Q: What does HSE06 give for Al2SnTe (aluminum tin telluride) (No. 122)?
A: The calculated bandgap is 1.66 eV.

Task: estimate the PBEsol result for NaGaO2 (sodium gallium oxide) (No. 122).
Answer: cell volume per atom 12.9 A^3/atom
Experimentally, NaGaO2 (Pna21) has a volume of 13.12 Å³/atom (diffraction).

Q: What does SevenNet-l3i5 (machine-learned potential) give for the Ti-Ta-Ni compound TiTaNi (No. 69)?
A: The lowest optical-branch frequency at the BZ center (negative for an imaginary mode) is 82.84 1/cm.

Q: What does r2SCAN give for AlN (aluminum nitride) (No. 225) (under biaxial strain of -3% in the (110) plane) (remark: without LO-TO splitting)?
A: The ω_max(Γ) is 602 1/cm.
In experiments on AlN (F-43m), the highest zone-centre phonon is 646 cm⁻¹ (film, infrared spectroscopic ellipsometry).

Task: estimate the WC result for Mg2ScNbO6 (magnesium scandium niobium oxide) (No. 146).
Answer: hole effective mass (harmonic mean over directions) 1.954 m0

Task: estimate the HSE03 result for KLi6BiO6 (potassium lithium bismuth oxide) (No. 166).
Answer: calculated bandgap 2.95 eV

Task: estimate the SevenNet-l3i5 (machine-learned potential) result for SrBiBO4 (No. 12).
Answer: cell volume per atom 14.6 A^3/atom

Task: estimate the r2SCAN result for RbNaCdO2 (C2/m).
Answer: enthalpy of formation -1.29 eV atom⁻¹

Q: What does PBEsol give for the Mg-In-Sn compound Mg6InSn (No. 123)?
A: The enthalpy of formation is -0.13 eV atom⁻¹.

Q: What does HISS give for the Ag-Pt-Cu-Al compound AgPtCuAl (No. 47) (remark: doubtful: the cell and its end members may not have kept one structure)?
A: The mixing enthalpy with respect to P4/mmm Pt2CuAl and P4/mmm Ag2CuAl is 17.29 meV/atom.

Q: What does r2SCAN give for ordered In0.5Al0.5P0.5Sb0.5 (No. 115)?
A: The enthalpy of formation is -0.32 eV atom⁻¹.

Task: estimate the MS0 result for CuAuSn (I4/mmm).
Answer: cell volume per atom 17.5 A^3/atom